Simulation summary

Cd$_{2}$K$_{2}$Si$_{2}$O$_{7}$ [No. 20] by PBE0 (remark: without LO-TO splitting) -> highest zone-center phonon 1031 cm⁻¹
Ga$_{2}$Ca$_{2}$O$_{5}$ [No. 46] by DFT-r2SCAN (remark: without LO-TO splitting) -> highest zone-center phonon 754 cm⁻¹
geikielite (MgTiO3) [R-3] by DFT-HSE06 (remark: without LO-TO splitting) -> highest zone-center phonon 727 cm⁻¹; vs lab value: highest zone-centre phonon 714 cm⁻¹ (powder, 293 K, Raman spectroscopy)
Gd2Si2O7 [P-1] by DFT-r2SCAN (remark: without LO-TO splitting) -> highest zone-center phonon 1026 cm⁻¹